Within DFT-r2SCAN, Bi replacing Te in Pb2SnSe2Te in P-3m1, no. 164 (1 in 4) is found to have a cell length a of 4.390 Å, a c-axis lattice parameter of 10.86 Å, an average bond length at the dopant site (6 nearest neighbors) of 3.182 Å and a ΔV_atom/V_atom of -0.820 %.

A neutral Cu-on-Sn antisite (site 2 of 2) in Pd12CuSn3 in P4/mmm (32-atom cell, from the pure elements) was studied in PET-OMat-S (machine-learned potential), where its energy of formation equals 1.90 eV.

A (11-20)-oriented surface of BeCdHgS3 in P3m1, no. 156 (7.8 Å film) was studied in DFT-PBEsol, where its ionization potential equals 5.93 eV.

The (11-20) surface of RuCo3 in P-6m2 (3.8 Å film) was studied in DFT-PBEsol, where its mean density of states in a window of roughly ±0.2 eV centred on E_F equals 1.305 states/eV per atom, its spin polarization P close to the Fermi level equals -41.05 % and its largest local magnetic moment (spin contribution) equals 1.880 Bohr magnetons.

Within HSE12s+SOC, a (001)-oriented surface of Hf2Zr2N3 in C2/m, no. 12 (10.8 Å film) is found to have a computed band gap of 0.00 eV.

Within HSE12, a (100)-oriented film of Sc4GeS3 (about 8 Å thick, with In for the outermost Sc) (remark: doubtful: this k-mesh is coarse for a metal) is found to have a workfunction of 3.82 eV.

Within DFT (LDA), In replacing Sb in BaSbAs2 in C2/m, no. 12 (1 in 8) (remark: doubtful: it includes the strain energy of another functional's geometry) is found to have a substitution energy of 0.41 eV.

A (110)-oriented film of Y5PdTe4 (about 13 Å thick (on the ordered crystal's own axes), with S for the outermost Te) was studied in DFT-HSE06, where its mean density of states in a window of roughly ±0.2 eV centred on E_F equals 0.604 states/eV per atom.

Within SG4, a (110)-oriented surface of Pb7S5Se2 in P-1, no. 2 (8.2 Å film) is found to have a computed minimum direct band gap of 1.164 eV.

A 2D sheet of PdV2S2Se4 in C2/m, no. 12 (1 layer) was studied in r2SCAN+SOC, where its mean density of states in a window of roughly ±0.2 eV centred on E_F equals 0.234 states/eV per atom.

Within DFT-r2SCAN, MgCdS2 in Cm, no. 8 is found to have a shear modulus (VRH average) of 19.07 GPa, an E_VRH of 51.81 GPa, a Voigt-Reuss-Hill Poisson ratio ν_VRH of 0.358, a longitudinal sound speed in the polycrystalline material of 4.979 km/s, a v_t (polycrystal) of 2.341 km/s and a Debye temperature from elastic wave velocities of 272.1 K.

A (010)-oriented surface of CsAsH in C2/m, no. 12 (11.3 Å film) was studied in DFT-HSE06, where its surface energy γ equals 0.32 J/m².

A (110)-oriented surface of RbPS3 in Immm, no. 71 (10.7 Å film) was studied in r2SCAN+D3(BJ), where its ionization potential equals 5.36 eV.

Within DFT (LDA), a (110)-oriented film of V4WRu (about 8 Å thick, with Rh for the outermost Ru) is found to have a computed band gap of 0.00 eV.

Within DFT-r2SCAN, Mn substituting for Zn in chalcopyrite ZnSnAs2 in I-42d (1 in 8) is found to have a total spin magnetic moment of the cell of 5 Bohr magnetons and a largest local magnetic moment (spin contribution) of 4.287 Bohr magnetons.

Ag substituting for Pd (6-fold site) in LuPdAl in P31m (1 in 9) was studied in r2SCAN+rVV10, where its substitution energy equals 1.61 eV.

Within r2SCAN+SOC, the (010) surface of NbPtGe in P21/m (3.9 Å film) (remark: doubtful: it includes the strain energy of another functional's geometry) is found to have a surface energy γ of 1.71 J/m².

Within DFT-HSE06, O substituting for N (next to 2 Hf, 1 Nb and 3 Zr) in HfZr2NbN4 in P2/m (1 in 16) is found to have a substitution energy of -1.27 eV.

A (001)-oriented surface of LaScO3 (lanthanum scandate) in P2_1/m, no. 11 (6.4 Å film) was studied in SevenNet-l3i5+D3(BJ) (machine-learned potential), where its surface energy γ equals 0.79 J/m².

Na replacing Ba (site 3 of 3) in Ba5Nb4O15 in P-3m1, no. 164 (1 in 5) was studied in r2SCAN+D3(BJ)-ATM, where its substitution energy equals 5.74 eV.

A neutral Cd vacancy (site 3 of 3) in Cd3Zn3SSe5 in P3m1 (36-atom cell, from the pure elements) was studied in DFT-PBEsol (remark: doubtful), where its energy of formation equals 2.89 eV.

Within DFT (LDA), the (11-20) surface of Cd2ZnS2Te in P3m1 (4.1 Å film) (remark: doubtful: it includes the strain energy of another functional's geometry) is found to have a surface energy γ of 0.37 J/m².

Within DFT-HSE06, FeRu2Sn3 in Imma, no. 74 is found to have a mean density of states in a window of roughly ±0.4 eV centred on E_F of 0.325 states/eV per atom, a spin polarization P close to the Fermi level of -25.36 % and a largest local magnetic moment (spin contribution) of 3.090 Bohr magnetons.

A (10-10)-oriented surface of InGaO2 in R-3m, no. 166 (3.5 Å film) was studied in DFT-PBEsol, where its workfunction equals 5.19 eV.

Zr4I8BrCl3 in Cm was studied in r2SCAN+D3(BJ), where its E_form equals -1.59 eV atom⁻¹.

The (001) surface of Ba8AuIn2 in C2/m (22.7 Å film) was studied in vdW-DF2 (remark: doubtful: the cells may differ in a second way, such as a distortion that only some of them made, so their differences needn't come from the stated change), where its workfunction equals 0.71 eV.

Within DFT-r2SCAN, SrLaCo in Cmcm, no. 63 is found to have an atomic volume of 33.7 A^3/atom.

The (010) surface of Cd3ZnS3Te in Cm (4.1 Å film) was studied in DFT-r2SCAN, where its ionization potential equals 6.20 eV.

As measured, LiNbO3 (R3c) has a volume of 10.62 Å³/atom (300 K, diffraction). ferroelectric lithium niobate in R3c, no. 161 was studied in vdW-DF-cx, where its atomic volume equals 10.7 A^3/atom.

Ir4CoAl5 in P4/mmm, no. 123 was studied in DFT-r2SCAN, where its magnetic moment per atom equals 0.05 μ_B/atom.

Al replacing Ti in V2Ti2O7 in C2/m, no. 12 (1 in 6) was studied in r2SCAN+rVV10, where its total spin magnetic moment of the cell equals 11 Bohr magnetons and its largest local magnetic moment (spin contribution) equals 1.597 Bohr magnetons.

Within r2SCAN+rVV10, the (010) surface of RuCrO4 in Cmmm (9.6 Å film) (remark: doubtful) is found to have a magnetic moment per atom of 0.50 μ_B/atom.